Computed values

[HSEsol] IrCu4Al2 (space group R-3m): DOS near EF (about ±0.2 eV) = 0.268 states/eV per atom
[DFT-r2SCAN] CaAu4As2 (space group R-3m), on the lattice of CaAu4Sb2: DOS near EF (about ±0.2 eV) = 0.160 states/eV per atom
[DFT-PBEsol] Mn₆O (space group P3̄1m), uniaxially strained by -0.75% along [112̄0]: DOS near EF (about ±0.2 eV) = 1.151 states/eV per atom, energy relative to the unstrained structure = 0.519 meV per atom, uniaxial stress (tension positive) = -2.092 GPa
[DFT-HSE06] Ni₇Ge (space group P6̄m2), +3.6% biaxial strain parallel to (0001), zero out-of-plane strain (remark: doubtful: the cell isn't fully relaxed): DOS near EF (about ±0.2 eV) = 0.325 states/eV per atom, degree of spin polarisation around EF = -33.58 %, largest local spin magnetic moment μ_spin = 1.000 Bohr magnetons, energy relative to the unstrained structure = 66.45 meV per atom, average in-plane normal stress (+ tensile, − compressive) = 7.257 GPa
[HSE12s] Ni3Ag (space group I4/mmm) (remark: doubtful: the run may have ended in a false, metastable or unconverged electronic or spin state): DOS near EF (about ±0.2 eV) = 0.341 states/eV per atom, degree of spin polarisation around EF = -39.39 %, largest local spin magnetic moment μ_spin = 1.083 Bohr magnetons
[DFT-r2SCAN] B2 USb: DOS near EF (about ±0.2 eV) = 0.528 states/eV per atom, average Fermi velocity = 2.175 10⁵ m/s, degree of spin polarisation around EF = 70.38 %, G_Hill = 29.78 GPa, modulus of elasticity (Hill average) = 79.56 GPa, elastic tensor component C11 = 121.8 GPa
[DFT-r2SCAN] SnSeTe (space group C2/m), biaxially strained by -0.5% in the (100) plane (remark: doubtful: the average over energy may be far from the value at the Fermi level itself, and can even change the other way): DOS near EF (about ±0.2 eV) = 0.363 states/eV per atom
[revTPSS] AlWTiHf₂N₅ (space group Imm2): DOS near EF (about ±0.2 eV) = 0.372 states/eV per atom
[DFT-PBEsol] ZrNb₂SiC₄ (space group P3m1): DOS near EF (about ±0.2 eV) = 0.213 states/eV per atom
[DFT-PBEsol] Fe₅CoNi (space group Cm): DOS near EF (about ±0.2 eV) = 0.910 states/eV per atom, degree of spin polarisation around EF = -48.46 %, largest local spin magnetic moment μ_spin = 2.567 Bohr magnetons
[DFT (LDA)] β-Co, uniaxially strained by -1% along [001]: DOS near EF (about ±0.2 eV) = 1.324 states/eV per atom, average Fermi velocity = 3.336 10⁵ m/s, degree of spin polarisation around EF = -46.72 %, largest local spin magnetic moment μ_spin = 1.483 Bohr magnetons, energy relative to the unstrained structure = 0.752 meV per atom, uniaxial stress (tension positive) = -2.207 GPa; vs observed: Co (cubic close-packed (fcc), nanocrystalline, Fm-3m): ordered moment 1.8 μB (film, 21.6 nm, for Co, 300 K, SQUID magnetometry)
[HISS] Ni₃Ga (space group I4/mmm) (remark: doubtful: the average over energy may be far from the value at the Fermi level itself, and can even change the other way): DOS near EF (about ±0.2 eV) = 0.390 states/eV per atom